First-principles data

| compound | symmetry | functional | result | measured |
|---|---|---|---|---|
| Al3Li5P2Si2 | P4_2/nmc | HSE06 | calculated minimum direct band gap 0.95 eV; density 1.95 g/cm3; E_compound − E_competing phases 23 meV/atom | - |
| Br3In | C2/m | HSE06 | calculated minimum direct band gap 3.74 eV | - |
| MgNaO4P | P2_1/c | HSE06 | calculated minimum direct band gap 6.55 eV | - |
| AgCl | F-43m | HSE06 | calculated minimum direct band gap 2.68 eV | AgCl (Fm-3m): smallest direct gap = 5.1 eV (roughly, at an unstated temperature, from the absorption edge) |
| O2SSc2 | P6_3/mmc | HSE06 | calculated minimum direct band gap 3.79 eV | - |
| BKS3 | Cc | HSE06 | calculated minimum direct band gap 3.44 eV | - |
| CsF2O6RbW2 | P1 | HSE06 | calculated minimum direct band gap 3.79 eV | - |
| CsO2Sc | I-42d | PBEsol | calculated minimum direct band gap 3.84 eV | - |
| KCl3·2H2O | P-1 | HSE06 | calculated minimum direct band gap 3.43 eV | - |
| H5Na5O4 | Cc | PBEsol | calculated minimum direct band gap 2.86 eV | - |
| BiLiMn | P4/nmm | HSE06 | calculated minimum direct band gap 1.58 eV | - |
| CaClF3 | Amm2 | HSE06 | calculated minimum direct band gap 4.47 eV | - |
| LiNbO3-type GeMgO3 | - | HSE06 | calculated minimum direct band gap 4.79 eV | GeMgO3 (Pbca): optical gap = 5.68 eV (polycrystal, 295 K, diffuse reflectance) |
| Sr2HfZrO6 | I4/m | r2SCAN | calculated minimum direct band gap 4.50 eV | - |
| NaNbO5Si | Cc | r2SCAN | calculated minimum direct band gap 3.84 eV | - |
| Li2O9Si4 | R3 | r2SCAN | calculated minimum direct band gap 6.16 eV | - |
| Cs2NbO3F | Cm | HSE06 | calculated minimum direct band gap 4.71 eV | - |
| GaSSi | P-3m1 | HSE06 | calculated minimum direct band gap 1.74 eV; density 3.11 g/cm3 | - |
| BiBrO2Pb | I4mm | r2SCAN | calculated minimum direct band gap 2.47 eV | BiBrO2Pb (I4/mmm): band gap = 2.47 eV |
| K2NaNb2O14P3 | Cc | HSE06 | calculated minimum direct band gap 3.13 eV | - |
| Ag2F8SrZr | I4/mmm | r2SCAN | calculated minimum direct band gap 3.21 eV | - |
| AlC2KN4 | I-42d | HSE06 | calculated minimum direct band gap 6.15 eV | - |
| AsMgNa | P4/nmm | HSE06 | calculated minimum direct band gap 1.80 eV | - |
| F16SiSn6 | C2/c | HSE06 | calculated minimum direct band gap 4.77 eV | - |
| Lu2ZrO5 | I-4m2 | HSE06 | calculated minimum direct band gap 4.53 eV | - |
| BrClPb | P4/nmm | HSE06 | calculated minimum direct band gap 3.94 eV | - |
| Br2ClK | P4/mmm | HSE06 | calculated minimum direct band gap 2.81 eV | - |
| TlInCl2 | Fm-3m | r2SCAN+rVV10 | calculated minimum direct band gap 1.77 eV | - |
| F20GaLu3Zr2 | C2/c | HSE06 | calculated minimum direct band gap 8.44 eV | - |
| Cu2P2SSe | Cc | HSE06 | calculated minimum direct band gap 1.57 eV | - |
| Ge2BrCl3 | P3m1 | HSE06 | calculated minimum direct band gap 3.41 eV | - |
| I6PtTl2 | Fm-3m | HSE06 | calculated minimum direct band gap 0.97 eV | - |